{"compound": "tetragonal GdH₃Lu₂O₃", "space_group": "I4̄m2", "method": "an estimate of Ce³⁺'s light (PBEsol ΔSCF and a learned potential's force constants)", "estimated Stokes shift of the Ce³⁺ emission [eV]": 0.25, "estimated FWHM of each of the two Ce³⁺ emission bands at 300 K [meV]": 268}
{"compound": "delafossite cuprous aluminate(011̄2) slab", "space_group": "R3̄m", "method": "r2SCAN+U", "surface energy [J m-2]": 1.1}